Formula; Symmetry; System; Method; Remark; Result; measured
hexagonal MnCoGe; P63/mmc; +0.8% (10-10) biaxial strain; DFT (PBEsol); -; average volume per atom 11.8 Å^3/atom; -
tetragonal Sn2Pb4SiO8; I-4m2; -; r2SCAN meta-GGA; -; average volume per atom 19.5 Å^3/atom; -
hexagonal Ti2CuPdGa2; P-6m2; -; vdW-DF3-opt1; -; N(E) within ~0.2 eV of E_F 0.759 states/eV per atom; -
rhombohedral ZnRhF6; R-3; +0.8% (0001) biaxial strain; HISS; -; calculated E_gap 3.48 eV; -
cubic Cd2Si; Fm-3m; -; HSE06 hybrid DFT; without LO-TO splitting; maximum zone-center phonon frequency (no LO-TO splitting) 177 cm^-1; -
trigonal SnGe5Se5Te; P3m1; -; r2SCAN meta-GGA; -; average volume per atom 25.2 Å^3/atom; -
SrZnO2; R-3m; -; r²SCAN+D4; -; calculated minimum direct energy gap 3.339 eV; SrZnO2 (Pnma): band gap 3.95 eV (nanostructure, optical absorption edge)
stannite Cu2CdGeTe4; -; -; r2SCAN meta-GGA; without LO-TO splitting; maximum zone-center phonon frequency (no LO-TO splitting) 222 cm^-1; -
NaKInGaF6; F-43m; -; r2SCAN meta-GGA; -; softest optical mode frequency at q = 0 (negative if unstable) 41.45 cm^-1; -
Cd4Sb3AsBr4; Cm; -; MS1; doubtful: it includes the strain energy of another functional's geometry; formation energy referenced to the P21/m phases of CdSbBr and CdAsBr -1.226 meV/atom; -
cristobalite-like GeSe2; I-42d; -; r2SCAN meta-GGA; -; calculated minimum direct energy gap 2.208 eV; GeSe2 (P21/c): band gap 2.5 eV (crystalline)
trigonal ZrSnS3Te; P3m1; -; HSE06 hybrid DFT; doubtful: it includes the strain energy of another functional's geometry; enthalpy of formation -0.90 eV per atom; -
orthorhombic Ga2Al2PAs3; Fmm2; -; HSE06 hybrid DFT; -; calculated E_gap 2.02 eV; -
orthorhombic Zr2TiNb6; Fmmm; -; HSEsol; -; calculated E_gap 0.00 eV; -
MgRhCu2; P4/mmm; -; WC; -; enthalpy of formation -0.18 eV per atom; -
ScTiAu2; P4/mmm; -; rev-vdW-DF2+SOC; -; "N(E) within ~0.2 eV of E_F 1.048 states/eV per atom; largest on-site spin moment 0.820 μ_B; maximum absolute local orbital moment 0.052 μ_B"; -
monoclinic Ta10AgAu; C2/m; -; PET-OMat-S (machine-learned potential); -; bulk modulus 188 GPa; -
AgMg2GaSe4; I-42m; -; r2SCAN meta-GGA; -; bulk modulus 53 GPa; -
ilmenite-type LiNbO3; R-3; +4.5% shear strain between [1-100] and [11-20]; WC; -; calculated E_gap 3.90 eV; unstrained LiNbO3 (R3c): optical gap 3.78 eV (single crystal, indirect, non-reduced crystal, optical absorption)
trigonal NaRhS2; P-3m1; [11-20] axis strained uniaxially by -1%; DFT (PBEsol); -; calculated E_gap 0.82 eV; -
chalcopyrite ZnSiSb2; -; -; DFT (PBEsol); -; bulk modulus 57 GPa; -
tetragonal Sr2CaAg3; P4/mmm; -; DFT-LDA; doubtful: it includes the strain energy of another functional's geometry; enthalpy of formation -0.24 eV per atom; -
orthorhombic Ba2TaNO3; Cmcm; -; evGW0@PBEsol; -; calculated E_gap 2.07 eV; -
PdCoO2 delafossite; -; +1.6% (10-10) biaxial strain; DFT (PBEsol); -; "N(E) within ~0.2 eV of E_F 0.194 states/eV per atom; mean Fermi velocity ⟨v_F⟩ 4.500 10⁵ m/s; energy difference ΔE with respect to the unstrained lattice 7.298 meV/atom; half-trace of the in-plane stress tensor (compression negative) 7.157 GPa"; -